Computed values

DFT-LDA gives trigonal CoPt2Cu2 in P-3m1, trigonal (ε_[0001] = +2.4%, uniaxial) a mean density of states in a window of roughly ±0.2 eV centred on EF of 0.805 states/eV per atom, a degree of spin polarisation around EF of -53.76 %, a largest on-site spin moment of 1.802 μB and an orbital magnetic moment μL of the most magnetic species of 0.107 μB.
SevenNet-l3i5 (machine-learned potential) gives La2NOCl in P3m1 a formation enthalpy of -2.51 eV/atom.
DFT (PBEsol) gives TiNiSi-type MnCoSi (ε_[010] = +1%, uniaxial) a calculated band gap Eg of 0.00 eV.
DFT (r2SCAN) predicts that cubic Nb7Co in Pm-3, cubic has a density ρ of 8.522 g/cm^3, a mean distance to the closest neighbouring atom of 2.624 Å, a lattice parameter along the a axis of 5.170 Å and a mean radius of the first coordination shell around the niobium site of 2.992 Å.
hybrid DFT (HSE06) gives monoclinic K2TeBr4I2 in C2/m, monoclinic (biaxial ε∥ = -1%, (010) plane) a calculated direct band gap of 2.764 eV, a harmonic average of the effective mass of holes over crystal directions of 1.402 m_e, a strain-induced change in total energy of 0.399 meV/atom and a ⟨σ∥⟩ (tension positive) of -0.156 GPa.
GFN1-xTB (tight binding) predicts that zinc-blende aluminum arsenide in F-43m, cubic (biaxial ε∥ = -1%, (001) plane) has a volume of 21.5 Å³/atom. Experimentally, unstrained AlAs (F-43m) has a volume of 22.67 Å³/atom (diffraction).
r2SCAN+D3(BJ) gives 2H-tantalum disulfide a formation enthalpy of -1.28 eV/atom. Experiment gives it a formation enthalpy of -354 kJ/mol (powder, Kubaschewski's thermochemical tables).
DFT (PBEsol) predicts that PbS in Amm2 (+1% biaxial strain in the (001) plane) has a volume of 29.1 Å³/atom. In the lab, unstrained PbS (Fm-3m) shows a volume of 26.15 Å³/atom (diffraction).
hybrid DFT (HSE06) predicts that orthorhombic Fe2Au5Si in Pbam, orthorhombic (remark: not the ground state) has a mean density of states in a window of roughly ±0.4 eV centred on EF of 0.307 states/eV per atom, a degree of spin polarisation around EF of -29.94 % and a largest on-site spin moment of 3.463 μB.
SOGGA predicts that monoclinic Ba4Cu2S5O in C2/m, monoclinic has an average electron effective mass of 0.34 m_e.
DFT (r2SCAN) predicts that cubic lead scandium niobate in Fm-3m, cubic has a volume of 13.5 Å³/atom.
DFT (r2SCAN) gives CoNiAg2Al6 in Amm2 a volume of 14.2 Å³/atom.